| crystal | space group | experimental value | functional | result |
|---|---|---|---|---|
| cubic TiSb₁₂O₂₀ | I23 | - | DFT (r2SCAN) | magnetization M 0.00 Bohr magnetons per atom |
| orthorhombic CaPb₃Se₄ | Cmmm | - | hybrid DFT (HSE06) | computed band-gap energy 0.96 eV |
| FeCo3Al2 | P-3m1 | - | DFT (r2SCAN) | atomic volume 11.3 Å³/atom |
| tetragonal V₅Mn₄Os(110) | P4/mmm | - | DFT (r2SCAN) | surface formation energy 2.41 J/m² |
| triclinic Cu₅Cr₂O₁₀ | P1̄ | - | DFT (r2SCAN) | modulus of rigidity (G) 29 GPa; Young's modulus 75 GPa |
| Th2Ni2Pd | P4/mbm | - | DFT (r2SCAN) | modulus of rigidity (G) 30 GPa; Young's modulus 83 GPa |
| tetragonal Gd₂Rh₂Hg(100) | P4/mbm | - | r2SCAN+rVV10 | electron work function 3.79 eV |
| rocksaline MgMoN₂ | - | volume = 9.68 Å³/atom (298 K, diffraction) | AFQMC on the volume (with the RPA's size correction) | AFQMC bulk modulus 240.7 GPa; AFQMC equilibrium volume 9.68 Å³/atom; ΔV/V (AFQMC − DFT) 0.4 % |